Calculated properties

* monoclinic Hg2Rb4O(110) surface [C2/m], 12.4 Å film: vdW-DF3-opt2 work function 2.16 eV
* tetragonal Cu3AsS4 [I-42m], Mo_As, 1 in 4: r2SCAN density of states within about 0.4 eV of the Fermi level 0.238 states/eV per atom
* ZrSnS3Se [C2/m], Pb substituting for Sn (next to 4 S and 2 Se), 1 in 4: HSE06 theoretical gap between filled and empty levels 0.000 eV
* monoclinic Mo3WS2Te6 [Cm]: rVV10 theoretical widest gap near the Fermi level 0.420 eV, theoretical gap between filled and empty levels 0.420 eV
* WSSe [Pmma], neutral Se vacancy, 24-atom cell, from the pure elements: r2SCAN+rVV10 (remark: doubtful: it includes the strain energy of another functional's geometry) formation energy 3.21 eV
* TaCo2 [Fd-3m], Hf substituting for Ta, 1 in 8: HSE06 (remark: doubtful: the cells may be in different spin or electronic states, so their differences needn't come from the stated change) density of states within about 0.4 eV of the Fermi level 0.694 states/eV per atom, spin polarisation near the Fermi level -0.21 %, net spin moment of the cell 28.5 μB, largest spin moment on one atom 1.959 μB
* cubic Sr4SbTe3 [Pm-3m], neutral Va_Sr (next to 6 Te), 32-atom cell, from the pure elements: WC formation energy 6.05 eV
* tetragonal AgSr8 [I4/mmm]: PBEsol elastic constant C33 23.25 GPa, elastic constant C44 13.49 GPa, Poisson's ratio (Hill average) 0.249
* orthorhombic NbTaSi [Fmmm]: PET-MAD-S 1.6 (machine-learned potential) formation energy -0.62 eV/atom
* ZrPdAs [P63/mmc], Ag substituting for Pd, 1 in 12: MACE-MPA-0 (machine-learned potential) substitution energy 1.59 eV
* orthorhombic Rh6Zr5Sc(010) surface [Cmmm], 13.8 Å film: r2SCAN+SOC theoretical band gap 0.00 eV
* Y8Si3PTe4 [R-3m], Gd substituting for Y (next to 3 Si and 3 Te), 1 in 16: HSE06 net spin moment of the cell 7.028 μB, largest spin moment on one atom 7.090 μB
* trigonal Hf3S5Te [P31m], neutral Va_Te, 54-atom cell: DD-RSH-CAM theoretical widest gap near the Fermi level 1.227 eV
* rutile VO2 [P42/mnm]: r2SCAN+rVV10 density of states within about 0.4 eV of the Fermi level 0.459 states/eV per atom, spin polarisation near the Fermi level 99.54 %, largest spin moment on one atom 0.953 μB
* zincblende magnesium telluride: r2SCAN+rVV10 volume 33.4 Å³/atom; vs experiment: MgTe (P63mc): volume 32.42 Å³/atom (diffraction)
* MoO2Cl2 (molybdenum dichloride dioxide), two-dimensional (2D) nanosheet: LDA ionization energy 8.23 eV
* Cu2GeO3 [Cc], (010) surface, 15.9 Å film: HISS (remark: doubtful: the cells may differ in a second way, such as a distortion that only some of them made, so their differences needn't come from the stated change) electron affinity 4.70 eV
* rhombohedral Mn3Ge2(10-11) surface [R-3m], 12.6 Å film: r2SCAN net magnetic moment 1.78 μB/atom
* Cu2GeS3 [Fdd2]: HSE12s theoretical band gap 1.31 eV; vs experiment: Cu2GeS3 (Cc): band gap 1.59 eV (exciton photoluminescence)
* Ga2Al2N3P [R3m], (11-20) surface, 8.2 Å film: HISS theoretical band gap 1.93 eV
* tetragonal AlAuTa2 [P4/mmm], In_Al, 1 in 8: PBEsol substitution energy 1.30 eV
* orthorhombic Ru3CoEu2Si4 [C222]: PBEsol energy of mixing from EuRu2Si2 and EuCo2Si2 in the I4/mmm structure 4.432 meV/atom, Poisson's ratio (Hill average) 0.249, longitudinal speed of sound in a polycrystal 5.402 km/s, transverse speed of sound in a polycrystal 3.122 km/s, elastic Debye temperature 406.4 K
* tetragonal Co2Fe6N(101) surface [I4/mmm], 16.5 Å film: r2SCAN surface energy 2.43 J/m2
* hexagonal gallium phosphide(11-20) surface, 7.7 Å film: r2SCAN mean distance to the nearest neighbour 2.316 Å, distance between the film's outermost nuclei 6.106 Å, shortest distance between two atoms 2.293 Å